First-principles data

kagome-staircase nickel orthovanadate was studied in optB86b-vdW (remark: in its own antiferromagnetic order), where its net magnetization equals 0.0 μB per atom.
cobaltous bromide [P-3m1, #164] was studied in DFT-LDA, where its net magnetization equals 0.2 μB per atom.
monoclinic MoO2 [P21/c] was studied in revPBE, where its net magnetization equals 0.0 μB per atom.
Within HSE06+D3, lacunar spinel GaV4Se8 [F-43m] is found to have a net magnetization of 0.5 μB per atom. Experimentally, GaV4Se8 (rhombohedral distorted lacunar spinel, R3m) has a saturation moment per atom of 0.06538 μB (1.8 K, SQUID magnetometry).